DFT results

Within PBE, a (010) slab of Mn1 Nb1 (approx. thickness: 11 Å, orientation: {110} (parent cubic basis)) is found to have a workfunction of 4.41 eV.
B1 Ga1 Sb2(11$\bar{2}$0) surface in #156 (film thickness 7.9 Å) was studied in PBE+D3 (remark: doubtful: it includes the strain energy of another functional's geometry), where its γ$_{surf}$ equals 0.50 J m-2.
The (100) surface of Zr3Ga2 in P4/mbm (14.5 Å film) was studied in PBE (remark: doubtful: it includes the strain energy of another functional's geometry), where its γ$_{surf}$ equals 2.06 J m-2.
Al1 As1 Ga1 Sb1 in #24 was studied in LDA, where its conduction-band effective mass equals 0.13 mₑ.
Hf$_2$CH(11$\bar{2}$0) surface in #166 (film thickness 9.8 Å) was studied in PBEsol, where its average DOS within approximately ±0.2 eV of the Fermi level equals 0.517 states/eV per atom.
A freestanding sheet of CdI2-type GeI$_2$ (2 layers thick) was studied in rev-vdW-DF2, where its cleavage energy equals 0.24 J m-2.
Within r²SCAN, Au substituting for Cu in NiCuAl3 in P-3m1 (1 in 6) is found to have a unit-cell edge length a of 4.083 Å, a unit-cell edge length c of 9.854 Å, a doped-site bond distance d$_{avg}$, averaged over the 11 nearest neighbours of 2.665 Å and a relative change in volume per atom of 1.799 %.
In2 Te3 in #166 was studied in vdW-DF-cx, where its volume equals 30.9 Å^3/atom. Experiment gives In2 Te3 (F-43m) a volume of 35.18 Å³/atom (diffraction).
β-TaNO(001) surface (film thickness 10.2 Å) was studied in r²SCAN, where its calculated band-gap energy equals 2.14 eV. In experiments on bulk TaNO (P21/c), the band gap is 2.5 eV.
Arsenic at the tellurium position in a sheet of Mo1 Te2 (doped with 12.5% arsenic) was studied in r²SCAN, where its vertical distance between the top and bottom atoms equals 3.710 Å, its doped-site bond distance d$_{avg}$, averaged over the 3 nearest neighbours equals 2.530 Å and its relative variation of the area per atom equals -1.768 %.
Within MACE-MPA-0 (machine-learned potential), a neutral vacancy on the silicon sublattice (site 2 of 2) in Hf1 O8 Si2 Zr1 in #119 (36 atoms per supercell, pure elements as reference) is found to have a ΔE$_f$ of 14.38 eV.
rock-salt CsCl(001) surface (film thickness 3.5 Å) was studied in PBE, where its conduction band minimum below the vacuum level equals 1.26 eV.